DFT results

Ta4NbW intermetallic in P4/mmm by r2SCAN meta-GGA → room-temperature resistivity 16.0 μΩ cm
Y2NiCu3Ga4 intermetallic in P-4m2 by r2SCAN meta-GGA → room-temperature resistivity 21.0 μΩ cm
Zn15Ga in P-6m2 by r2SCAN meta-GGA → room-temperature resistivity 12.0 μΩ cm
Ti2MnPt intermetallic in P4/mmm by PBEsol+SOC → room-temperature resistivity 37.0 μΩ cm
La2Ni2In in P4/mbm by r2SCAN meta-GGA → room-temperature resistivity 67.0 μΩ cm; vs expt.: resistivity = 63 μΩ cm (tetragonal Mo2FeB2 type, single crystal, along c, 300 K, electrical transport)
CaCu5-type Cu5Y by r2SCAN meta-GGA → room-temperature resistivity 8.6 μΩ cm
ScZrBi intermetallic in P4/nmm by r2SCAN meta-GGA → room-temperature resistivity 53.0 μΩ cm
PtSbSe in P2_13 by r2SCAN meta-GGA → room-temperature resistivity 49.0 μΩ cm
fluorite-type LuH2 in Fm-3m by r2SCAN meta-GGA → room-temperature resistivity 14.0 μΩ cm; vs expt.: resistivity = 9.3 μΩ cm (cubic fluorite, 295 K, four-probe resistivity)
NaCl-type ThP by PBEsol+SOC → room-temperature resistivity 12.0 μΩ cm; vs expt.: resistivity = 34 μΩ cm (rocksalt, 293 K, specimen not of high purity or density)
NbCu2 intermetallic in P6/mmm by r2SCAN meta-GGA → room-temperature resistivity 9.5 μΩ cm
SrPtIn2 intermetallic in Cmcm by PBEsol+SOC → room-temperature resistivity 23.0 μΩ cm
tetragonal Fe2B by DFT (PBEsol) → room-temperature resistivity 17.0 μΩ cm; vs expt.: resistivity = 38 μΩ cm (293 K)
silver bismuth selenide (Ag3BiSe4) in I-42m by PBEsol+SOC → room-temperature resistivity 120.0 μΩ cm
thallium europium sulfide (TlEuS2) in R-3m by DFT (PBEsol) → room-temperature resistivity 90.0 μΩ cm
LaRhBN in P4/nmm by r2SCAN meta-GGA → room-temperature resistivity 18.0 μΩ cm
Cu2PSe4 in I-42m by r2SCAN meta-GGA → room-temperature resistivity 110.0 μΩ cm
Ba4PdZn3 intermetallic in Pmm2 by r2SCAN meta-GGA → room-temperature resistivity 130.0 μΩ cm
MnCoIrGe in F-43m by DFT (PBEsol) → room-temperature resistivity 18.0 μΩ cm
oP10-CrB4 by r2SCAN meta-GGA → room-temperature resistivity 16.0 μΩ cm
C15 Ir2Lu by PBEsol+SOC → room-temperature resistivity 130.0 μΩ cm
FeNiPt2 intermetallic in P4/mmm by DFT (PBEsol) → room-temperature resistivity 4.2 μΩ cm
B2 AgY by r2SCAN meta-GGA → room-temperature resistivity 18.0 μΩ cm
Zr3SiC in Cmcm by r2SCAN meta-GGA → room-temperature resistivity 32.0 μΩ cm
Fe7Co intermetallic in R-3m by DFT (PBEsol) → room-temperature resistivity 9.8 μΩ cm
Cu6ZnGe in P-6m2 by r2SCAN meta-GGA → room-temperature resistivity 7.0 μΩ cm
Pd2In3 in P-3m1 by r2SCAN meta-GGA → room-temperature resistivity 8.8 μΩ cm
HoZn3 intermetallic in Pnma by r2SCAN meta-GGA → room-temperature resistivity 35.0 μΩ cm
hcp Ni in P63/mmc by DFT (PBEsol) → room-temperature resistivity 2.4 μΩ cm; vs expt.: Ni (fcc, Fm-3m): resistivity = 6.84 μΩ cm (273 to 298 K)
Ta4NbRh in Cmmm by r2SCAN meta-GGA → room-temperature resistivity 13.0 μΩ cm
lanthanum palladium silicide (La3Pd4Si4) in Immm by r2SCAN meta-GGA → room-temperature resistivity 69.0 μΩ cm
MgCuSn intermetallic in F-43m by PBEsol+SOC → room-temperature resistivity 5.8 μΩ cm